Computed values

crystal; space group; system; lab value; functional; remark; result
SrNiP; P-6m2, No. 187; -; -; AM05; -; softest optical mode frequency at q = 0 (negative if unstable) 129.5 cm^-1
FeRuSi8; Cmmm, No. 65; -; -; DFT (LDA); doubtful: it includes the strain energy of another functional's geometry; formation enthalpy -0.24 eV atom⁻¹
InFeF6; P-1, No. 2; -; -; DFT (PBEsol); -; compression modulus 17 GPa
Fr2CuAgTiTe4; C222, No. 21; -; -; r2SCAN+D3(BJ); doubtful; hole effective mass (harmonic mean over directions) 0.983 m0
Rb2SiSe3; P-1, No. 2; -; -; DFT (r2SCAN); -; electron band mass 0.89 m0
CuAlSn2O6; R3, No. 146; at 4 GPa; -; DFT (PBEsol); -; atomic volume 10.7 Å³/atom
Ca2MgF6; I4/mmm, No. 139; -; -; DFT (PBEsol); without LO-TO splitting; highest-frequency Γ mode without LO–TO splitting 640 cm^-1
lanthanum disulphide; Pma2, No. 28; -; -; DFT (PBEsol); -; frequency of the highest optical mode at Γ in the computed cell 316.7 cm^-1
Ga4S4TeSe; Imm2, No. 44; -; -; DFT (PBEsol); -; atomic volume 24.8 Å³/atom
lead metastannate; Cmcm, No. 63; -; -; DFT (r2SCAN); without LO-TO splitting; highest-frequency Γ mode without LO–TO splitting 633 cm^-1
Li2HgSiTe4; I-42m, No. 121; -; -; PET-OMat-S (machine-learned potential); -; softest optical mode frequency at q = 0 (negative if unstable) 35.12 cm^-1
CuZnHgBS4; I-4, No. 82; -; -; hybrid DFT (HSE06); -; atomic volume 18.0 Å³/atom
Sn2CdO2Cl2; C2/m, No. 12; -; -; r2SCAN+rVV10; -; calculated band-gap energy 2.39 eV
Ga3AlN4; P3m1; -1.2% biaxial strain in the (0001) plane; -; DFT (r2SCAN); -; atomic volume 11.0 Å³/atom
BaMg3Se4; P63/mmc; -; -; PBE0; -; calculated band-gap energy 3.10 eV
LiBiS; P21/m; -; -; r2SCAN+rVV10; -; average Bi-site bond length (first coordination sphere) 2.547 Å
YNi2Zn3; P6/mmm, No. 191; -; -; DFT (PBEsol); -; compression modulus 122 GPa
Ti2AuNi3Al2; P-4m2, No. 115; -; -; MACE-MPA-0 (machine-learned potential); -; "Voigt–Reuss–Hill shear modulus 46.23 GPa; Young's modulus (Voigt–Reuss–Hill average) 126.1 GPa; C11 211.3 GPa; C12 98.19 GPa; C13 147.9 GPa; C33 184.9 GPa"
Hf3TiGe2; Fmm2; -; -; DFT (r2SCAN); -; density of states within about 0.2 eV of the Fermi energy 0.359 states/eV per atom
SbAuNiSn; P3m1; -; -; WC; -; "density of states within about 0.2 eV of the Fermi energy 0.440 states/eV per atom; average Fermi velocity 7.133 10⁵ m/s"
Sr6ZrO8; Fm-3m, No. 225; at 8 GPa; -; PET-OMat-S+D3(BJ) (machine-learned potential); -; atomic volume 16.1 Å³/atom
Cs2Pd2CoS4; Fmmm, No. 69; -; -; r2SCAN+rVV10; doubtful; hole effective mass (harmonic mean over directions) 2.788 m0
9R-barium metasilicate; -; -4.5% uniaxial strain along [1-100]; -; DFT (r2SCAN); -; atomic volume 11.6 Å³/atom
InGaO3; Pcca; -; InGaO3 (P63/mmc): volume 11.42 Å³/atom (diffraction); r2SCAN+D3(BJ)-ATM; -; atomic volume 12.1 Å³/atom
Mg4GeSiO8; P3m1, No. 156; -; -; HSE06+BSE; -; "binding energy of the lowest zero-momentum exciton 0.977 eV; energy of the first bright exciton 5.272 eV; real part of the complex refractive index at 589 nm with excitonic effects 1.710"
PdC2; Pa-3, No. 205; -; -; DFT (PBEsol); -; density of states within about 0.4 eV of the Fermi energy 0.322 states/eV per atom
Fe3Co4Ge; P4/mmm, No. 123; -; -; PET-OMat-S (machine-learned potential); without LO-TO splitting; highest-frequency Γ mode without LO–TO splitting 284 cm^-1
MnRh2Al3; P4/mmm, No. 123; -; -; DFT (r2SCAN); -; net magnetization 0.44 μB/atom
YInTe2; Amm2, No. 38; -; -; DFT (PBEsol); -; "Voigt–Reuss–Hill shear modulus 33.77 GPa; Young's modulus (Voigt–Reuss–Hill average) 84.26 GPa; VRH Poisson's ratio 0.248; longitudinal sound velocity vl (polycrystalline) 3.824 km/s; S-wave velocity of the polycrystalline material 2.215 km/s; θD^el 241.9 K"
Sn3S2Se4; P-3m1, No. 164; -; -; HSE06+D3(BJ); -; calculated minimum direct band gap 1.784 eV
CoPtSi4; R-3m; -; -; PET-OMat-S (machine-learned potential); -; formation enthalpy -0.46 eV atom⁻¹
Sr4ZnCdBi4; Cm, No. 8; +3.6% biaxial strain in the (001) plane; -; PBE0; -; "strain-induced change in total energy 16.13 meV/atom; average of the two in-plane principal stresses (tension taken as positive) 2.022 GPa"